{"formula": "orthorhombic In3Ga", "sg": "#65", "case": "at p = 1 GPa", "xc": "PET-OMat-S (machine-learned potential)", "cell volume per atom [A^3/atom]": 24.8}
{"formula": "wurtzite BP", "sg": "#186", "experiment": "BP (F-43m): volume = 11.68 Å³/atom (diffraction)", "xc": "MACE-MPA-0 (machine-learned potential)", "cell volume per atom [A^3/atom]": 11.8}
{"formula": "trigonal Ga3NP2", "sg": "#156", "xc": "PET-OMat-S (machine-learned potential)", "cell volume per atom [A^3/atom]": 17.7}
{"formula": "triclinic Gd3NCl6", "sg": "#2", "xc": "PBE+U", "cell volume per atom [A^3/atom]": 25.2}
{"formula": "tetragonal Co2ZrSi2", "sg": "#139", "xc": "r2SCAN meta-GGA", "cell volume per atom [A^3/atom]": 13.3}
{"formula": "tetragonal Cd4ZnSe5", "sg": "#119", "xc": "DFT (PBEsol)", "cell volume per atom [A^3/atom]": 27.0}
{"formula": "hexagonal LaRu3Si2", "sg": "#191", "case": "under biaxial strain of +4.5% in the (0001) plane", "experiment": "unstrained LaRu3Si2 (P63/m): volume = 16.55 Å³/atom (diffraction)", "xc": "DFT (PBEsol)", "cell volume per atom [A^3/atom]": 16.5}
{"formula": "orthorhombic CaFeV3O8", "sg": "#36", "xc": "PBE+U", "cell volume per atom [A^3/atom]": 11.7}
{"formula": "trigonal BaAlSiH", "sg": "#156", "case": "under biaxial strain of +1% in the (0001) plane", "xc": "revPBE", "cell volume per atom [A^3/atom]": 22.1}
{"formula": "BiIn3O6", "sg": "R3", "case": "-2% biaxial strain in the (11-20) plane", "xc": "DFT (PBEsol)", "cell volume per atom [A^3/atom]": 13.3}
{"formula": "cubic Li2CuBi", "sg": "#225", "case": "at p = 4 GPa", "xc": "WC", "cell volume per atom [A^3/atom]": 15.5}
{"formula": "monoclinic GaAlAs2", "sg": "#8", "xc": "PET-OMat-S (machine-learned potential)", "cell volume per atom [A^3/atom]": 23.7}
{"formula": "trigonal CaH2O2", "sg": "#164", "case": "under biaxial strain of +4.5% in the (0001) plane", "experiment": "unstrained CaH2O2 (P-3m1): volume = 11.04 Å³/atom (diffraction)", "xc": "PBE+D3(BJ)", "cell volume per atom [A^3/atom]": 11.3}
{"formula": "tetragonal MnHg3", "sg": "#123", "xc": "DFT (PBEsol)", "cell volume per atom [A^3/atom]": 19.6}
{"formula": "orthorhombic Al4N3P", "sg": "#38", "xc": "vdW-DF2", "cell volume per atom [A^3/atom]": 13.6}
{"formula": "B4 MgS", "experiment": "MgS (Fm-3m): volume = 17.61 Å³/atom (diffraction)", "xc": "AM05", "cell volume per atom [A^3/atom]": 22.7}
{"formula": "NaO4I", "sg": "I41/a", "case": "-2.4% uniaxial strain along [110]", "experiment": "unstrained NaO4I (I41/a): volume = 14.18 Å³/atom (diffraction)", "xc": "DFT-LDA", "cell volume per atom [A^3/atom]": 12.7}
{"formula": "orthorhombic ZrGe3O8", "sg": "#21", "case": "under biaxial strain of -1% in the (100) plane", "xc": "DFT (PBE)", "cell volume per atom [A^3/atom]": 12.0}
{"formula": "trigonal Cs2TiWCl6", "sg": "#164", "xc": "PET-MAD-S 1.6 (machine-learned potential)", "cell volume per atom [A^3/atom]": 26.6}
{"formula": "KSb2", "sg": "Fd-3m", "xc": "WC", "cell volume per atom [A^3/atom]": 31.4}
{"formula": "tetragonal In2PAs", "sg": "#115", "case": "under biaxial strain of +2.25% in the (001) plane", "xc": "PBE+D3", "cell volume per atom [A^3/atom]": 27.9}
{"formula": "sinoite (Si2N2O)", "case": "under biaxial strain of -0.5% in the (001) plane", "experiment": "unstrained Si2N2O (Cmc21): volume = 11.76 Å³/atom (diffraction)", "xc": "PET-OMat-S (machine-learned potential)", "cell volume per atom [A^3/atom]": 12.0}
{"formula": "cubic double perovskite Ba2BiTaO6", "xc": "PET-OMAD-S (machine-learned potential)", "cell volume per atom [A^3/atom]": 15.8}
{"formula": "hexagonal NbMo3Se8", "sg": "#187", "xc": "PBE+D3(BJ)", "cell volume per atom [A^3/atom]": 20.1}